DFT results

Compound, Space group, Case, Functional, Remark, Result, experimental value
hexagonal Al2InGaS6, P-6m2, -, r2SCAN, -, density 3.483 g/cm³; mean distance to the nearest neighbour 2.443 Å; lattice constant a 3.932 Å; lattice constant c 15.35 Å; mean distance from the Al site to its 6 nearest neighbours 2.562 Å, -
tetragonal Cd2Ga3Al3, P-4m2, -, PET-MAD-S 1.6 (machine-learned potential), -, elastic constant C44 8.95 GPa; Poisson's ratio (Hill average) 0.410; longitudinal speed of sound in a polycrystal 3.785 km/s; transverse speed of sound in a polycrystal 1.476 km/s; elastic Debye temperature 189.6 K, -
rhombohedral LaLuO3, R-3c, at 4 GPa, PBEsol, -, volume 14 Å³ per atom, -
orthorhombic TaNbP2, Imm2, +1.5% biaxial strain in the (001) plane, PBEsol, -, volume 16 Å³ per atom, -
Li2RbBiI6, Fm-3m, -, r2SCAN, -, calculated band gap 3.0 eV, -
simple cubic Bi, Pm-3m, -, rSCAN, -, density of states within about 0.2 eV of the Fermi level 0.519 states/eV per atom; mean Fermi velocity 17.70 10⁵ m/s, -
rhombohedral Mg2SnGeO6, R3, -0.5% biaxial strain in the (0001) plane, PBE, -, "hole mass (harmonic mean over directions) 1.880 m_e; energy relative to the unstrained cell 0.751 meV/atom; mean in-plane stress, positive in tension -1.912 GPa", -
orthorhombic Sr2YInTe5, Cmc21, -, HSE06@PBE, -, calculated smallest direct gap 1.486 eV, -
In2ZnSnO4, P-3m1, -, MACE-MPA-0 (machine-learned potential), doubtful: it relaxed to a cell whose proportions differ from the given one's by over 8%, bulk modulus 36 GPa, -
hexagonal BaZrCo2Zn8, P-6m2, spins ferromagnetic, PBE, -, formation energy 0.0 eV per atom, -
cubic antiperovskite Sr3PbO, -, -, PBEsol, -, volume 27 Å³ per atom, volume = 27.32 Å³/atom (diffraction)
rhombohedral V2O3, -, -2% biaxial strain in the (10-10) plane, PBEsol, doubtful, density of states within about 0.2 eV of the Fermi level 0.358 states/eV per atom; spin polarisation near the Fermi level 33.76 %, -
Ge2Si3O10, C2, -0.5% biaxial strain in the (001) plane, MACE-MPA-0 (machine-learned potential), -, volume 22 Å³ per atom, -
MoRu2Al, Fm-3m, -, PBE, -, formation energy -0.3 eV per atom, -
monoclinic LiMgBO3, C2/c, -, PBEsol, -, formation energy -2.5 eV per atom, -
monoclinic CsCuCrF6, C2/c, -, r2SCAN, -, largest spin moment on one atom 2.850 μB, -
trigonal V3Co2NiSi3, P3m1, +1.6% uniaxial strain along [1-100], r2SCAN, "doubtful: the run may have ended in a false, metastable or unconverged electronic or spin state", magnetic moment 0.1 μB per atom, -
trigonal Al2PAs, P3m1, on the lattice of Ga2PAs, PBE0@PBE, -, calculated band gap 3.0 eV, -
orthorhombic PtNi5, Cmmm, no spin, PBE, -, calculated band gap 0.0 eV, -
violarite (FeNi2S4), Fd-3m, -, PBEsol, -, lattice constant a 9.244 Å; density 5.070 g/cm³; mean distance to the nearest neighbour 2.135 Å, "a = 9.465 Å (violarite, powder X-ray diffraction), density = 4.725 g/cm³ (violarite, spinel type, 298 K, X-ray diffraction)"
trigonal Cd3SSeTe, P3m1, "+3% biaxial strain in the (0001) plane, other dimensions held", LDA, -, "energy relative to the unstrained cell 18.10 meV/atom; mean in-plane stress, positive in tension 3.317 GPa", -
tetragonal NaFeO2, P41212, started as P212121, HSE06, not the ground state, largest spin moment on one atom 4.170 μB, "NaFeO2 (β, Pna21): ordered moment = 4.2 μB (for Fe, 290 K)"
tetragonal Pt2LaZn, P4/mmm, -, PET-OMat-S (machine-learned potential), without LO-TO splitting, highest zone-center phonon 158 cm⁻¹, -
LuScO2Br2, P4mm, -3.6% biaxial strain in the (001) plane, PBE0, -, calculated smallest direct gap 6.169 eV, -
Sn5Si3, P-43m, -, PBEsol, -, volume 29 Å³ per atom, -
GeCrTe3, -, two-dimensional crystal, rSCAN, -, largest spin moment on one atom 2.958 μB, -
hexagonal WMoSe2Te2, P-6m2, +2.25% uniaxial strain along [1-100], rVV10, -, calculated band gap 0.5 eV, -
hexagonal CuO, P63mc, -, TPSS, -, volume 11 Å³ per atom, CuO (C2/c): volume = 10.11 Å³/atom (diffraction)
rhombohedral Na2SbNO6, R32, -, PBEsol+U, doubtful, electron effective mass 0.92 electron masses, -
hexagonal CoAl, P-6m2, -, PBE, -, density 5.801 g/cm³; mean distance to the nearest neighbour 2.467 Å; lattice constant a 2.737 Å; lattice constant c 3.789 Å; mean distance from the Al site to its 12 nearest neighbours 2.602 Å, CoAl (Pm-3m): density = 6.04 g/cm³ (given as specific gravity)
orthorhombic PbPdS2, Imma, -, PBEsol, -, volume 21 Å³ per atom, -
orthorhombic Tl5RbCl5Br, Pmmm, -0.8% biaxial strain in the (001) plane, PBE, -, calculated band gap 2.6 eV, -